VSiC$_2$ [P3m1], uniaxial strain ε = +0.5% along [11$\bar{2}$0] | HSE12s | density of states within about 0.4 eV of the Fermi energy: 0.217 states/eV per atom
MnFeCo$_3$Ni$_3$ [P4mm], (001) biaxial strain, ε = +1.2% | DFT-PBEsol | computed band gap: 0.00 eV
CBrAs [R3m] | r2SCAN+rVV10 (remark: doubtful) | m$_e$*: 1.05 mₑ
CsCl-type PuS | SevenNet-0 (machine-learned potential) | volume per atom: 21.3 A^3/atom [experiment: PuS (Fm-3m): volume = 21.14 Å³/atom (diffraction)]